Simulation summary

AlZn2Cu3 (No. 65) by r²SCAN -> volume per atom 13 Å³ per atom
TiCoBa2O6 (No. 12) by r2SCAN+U -> volume per atom 13 Å³ per atom
Ba4Sb2F (No. 139) by r2SCAN+rVV10 -> volume per atom 36 Å³ per atom
PdCu2Al3 (P4/mmm) by r²SCAN -> volume per atom 13 Å³ per atom
In2Eu3P4 (No. 58) by r2SCAN+rVV10 -> volume per atom 25 Å³ per atom [measured: volume = 25.59 Å³/atom (90 K, diffraction)]
RbCoRhSe3 (P21/m) by r²SCAN -> volume per atom 24 Å³ per atom
C8H11CdN9O10 (No. 2) by r2SCAN+rVV10 -> volume per atom 9 Å³ per atom
AlCrSe3 (Pnma) by r²SCAN -> volume per atom 24 Å³ per atom
Al3CuSc3Si2 (No. 189) by r²SCAN -> volume per atom 17 Å³ per atom
Au2PdSr2 (No. 12) by r²SCAN -> volume per atom 27 Å³ per atom
ZnEuRbS3 (No. 63) by r2SCAN+rVV10 -> volume per atom 26 Å³ per atom
NiBiBa2O6 (No. 225) by r2SCAN+U -> volume per atom 14 Å³ per atom
Al2Ru3Hf (No. 123) by r²SCAN -> volume per atom 15 Å³ per atom
PdFe2Nb (No. 123) by r²SCAN -> volume per atom 14 Å³ per atom
Mg4Ca (No. 71) by r²SCAN -> volume per atom 26 Å³ per atom
AlAuNiHf (No. 164) by r²SCAN -> volume per atom 16 Å³ per atom
RhCu2BaF8 (No. 12) by r²SCAN -> volume per atom 14 Å³ per atom
K2TeCl5 (Cmcm) by r2SCAN+rVV10 -> volume per atom 36 Å³ per atom
RhMnSb (No. 216) by r²SCAN -> volume per atom 19 Å³ per atom [measured: volume = 19.34 Å³/atom (diffraction)]
PbCdTeO6 (P-31c) by r²SCAN -> volume per atom 13 Å³ per atom
RaMn3(PO4)3 (Imma) by r2SCAN+U -> volume per atom 13 Å³ per atom
Co2NiSe4 (No. 227) by r²SCAN -> volume per atom 17 Å³ per atom
Zn6IrZr2 (No. 164) by r²SCAN -> volume per atom 16 Å³ per atom
C12H20N10O6Zn (P-1) by r2SCAN+rVV10 -> volume per atom 9 Å³ per atom
SnTiSe3 (No. 62) by r2SCAN+rVV10 -> volume per atom 25 Å³ per atom
Cu5Ge2S7 (No. 9) by r²SCAN -> volume per atom 18 Å³ per atom
AlMg6O8 (No. 225) by r²SCAN -> volume per atom 10 Å³ per atom
La2SiAt2 (No. 164) by r2SCAN+rVV10 -> volume per atom 39 Å³ per atom
AgCsF3 (No. 139) by r²SCAN -> volume per atom 18 Å³ per atom [measured: AgCsF3 (I4/mcm): volume = 17.94 Å³/atom (diffraction)]
LaMgIrZn2 (Imm2) by r²SCAN -> volume per atom 20 Å³ per atom
La4CaSe5 (No. 87) by r2SCAN+rVV10 -> volume per atom 28 Å³ per atom
Pt5CdSb (P4/mmm) by r²SCAN -> volume per atom 17 Å³ per atom